Calculated properties

* Pb$_2$ZnReO$_6$ (#225): PBE formation energy -1.29 eV per atom
* ordered In$_{0.5}$Ga$_{0.5}$P$_{0.5}$Sb$_{0.5}$ (#160), -1.5% biaxial strain in the (0001) plane: MACE-MPA-0 (machine-learned potential) energy relative to the unstrained cell 4.695 meV/atom, mean in-plane stress, positive in tension -1.821 GPa
* BiSBr, two-dimensional crystal, +1.5% biaxial strain in its plane: PBEsol (remark: doubtful) hole mass (harmonic mean over directions) 0.275 m_e
* Hf3ZrO8 (Pmm2): PBEsol calculated band gap 4.32 eV
* Cd2SnSiN4 (Pc), +3% shear strain between [010] and [001]: MACE-MPA-0 (machine-learned potential) energy relative to the unstrained cell 2.404 meV/atom, shear stress 1.818 GPa
* quartz (SiO$_2$) (#154), +2.4% biaxial strain in the (0001) plane: PBEsol (remark: doubtful) hole mass (harmonic mean over directions) 3.494 m_e
* Pb$_4$As (#139), +1.5% shear strain between [100] and [001]: SevenNet-0 (machine-learned potential) energy relative to the unstrained cell 0.160 meV/atom, shear stress 0.116 GPa
* Ag$_3$Zn$_3$Ga$_2$ (#25): PET-OMat-S (machine-learned potential) bulk modulus 71 GPa
* Cs3Rb3CoO4 (P63mc): PBE+U net magnetic moment 0.00 μB per atom
* BaCdBiF (#129): r2SCAN (remark: doubtful: the cell is unstable against strain in DFT) bulk modulus 40 GPa
* MgTiO3 (Pm-3m), at 8 GPa: BLYP (remark: without LO-TO splitting) highest zone-center phonon frequency 667 cm⁻¹ [lab value: MgTiO3 (R-3) at ambient pressure: highest zone-centre phonon 714 cm⁻¹ (powder, 293 K, Raman spectroscopy)]
* ordered ZnSe$_{0.5}$Te$_{0.5}$ (#160), -2.4% biaxial strain in the (0001) plane: Stillinger-Weber (force field) volume 24.9 Å³ per atom
* rock-salt YSb (Fm-3m): LDA density of states within about 0.2 eV of the Fermi level 0.146 states/eV per atom
* Ta$_5$V$_3$N$_8$ (#42), +2.25% shear strain between [001] and [100]: LDA density of states within about 0.4 eV of the Fermi level 0.136 states/eV per atom
* GeBiSbSe4, sheet: PBEsol electron affinity 4.83 eV
* ZnTe (F-43m), +0.8% biaxial strain in the (001) plane: PBE+D3(BJ) (remark: without LO-TO splitting) highest zone-center phonon frequency 196 cm⁻¹ [lab value: unstrained ZnTe (zinc blende, F-43m): highest zone-centre phonon 177 cm⁻¹ (single crystal, 300 K, off-resonance Raman)]
* ordered Hf$_{0.5}$Ti$_{0.5}$O$_2$ (#4): PBE0 calculated smallest direct gap 4.872 eV
* ordered Al$_{0.5}$In$_{0.5}$N (#123), on the lattice of ScInN2: PBEsol elastic constant C33 173.1 GPa, elastic constant C44 150.3 GPa, Poisson's ratio (Hill average) 0.206, longitudinal speed of sound in a polycrystal 6.544 km/s, transverse speed of sound in a polycrystal 3.982 km/s, elastic Debye temperature 571.1 K
* Cd4Se3Te (P3m1): PBE (remark: doubtful: it includes the strain energy of another functional's geometry) formation energy -0.54 eV per atom
* Pb$_2$CuCdO$_4$ (#123): MACE-MPA-0 (machine-learned potential) volume 17.0 Å³ per atom
* rutile-type ZrO2 (P42/mnm), +3.6% biaxial strain in the (001) plane, other dimensions held: HSE06 calculated band gap 5.04 eV [lab value: unstrained ZrO2 (phase not stated): band gap 5.6 eV (nominal reported gap)]
* ordered In$_{0.5}$GaAl$_{0.5}$O$_3$ (#8): LDA (remark: doubtful: it includes the strain energy of another functional's geometry) formation energy -2.40 eV per atom
* BeSeO4 (I-4): PBEsol (remark: doubtful) hole mass (harmonic mean over directions) 2.741 m_e
* hexagonal NiSe (#194), at 3 GPa: PBEsol density of states within about 0.2 eV of the Fermi level 0.596 states/eV per atom, mean Fermi velocity 4.483 10⁵ m/s
* HfO$_2$ (#137), -2% biaxial strain in the (110) plane: PBEsol (remark: doubtful) energy relative to the unstrained cell 13.82 meV/atom
* GeSnSe$_2$Te (#160): rVV10 density of states within about 0.2 eV of the Fermi level 0.385 states/eV per atom
* Ti$_4$ZnPbC$_2$ (#187): PBE volume 14.9 Å³ per atom
* ordered Hg$_{0.5}$Zn$_{0.5}$S$_{0.5}$Se$_{0.5}$ (#156), -1% biaxial strain in the (11-20) plane: rVV10 (remark: doubtful: the gap is so narrow that the bands may be crossed or inverted) calculated smallest direct gap 0.031 eV
* Sn$_5$Ge$_4$Pb (#160): PBEsol density of states within about 0.2 eV of the Fermi level 0.138 states/eV per atom
* CsNiCl$_3$ (#194), -1.2% uniaxial strain along [0001]: r2SCAN net magnetic moment 0.40 μB per atom
* In$_6$AlN$_2$As$_5$ (#8): PBE calculated band gap 0.00 eV
* purple plague (AuAl2) (Fm-3m): PET-OMAD-S (machine-learned potential) shear modulus (Hill average) 36.29 GPa, Young's modulus (Hill average) 97.29 GPa, elastic constant C11 133.2 GPa, elastic constant C12 85.84 GPa, elastic constant C44 48.33 GPa, Poisson's ratio (Hill average) 0.340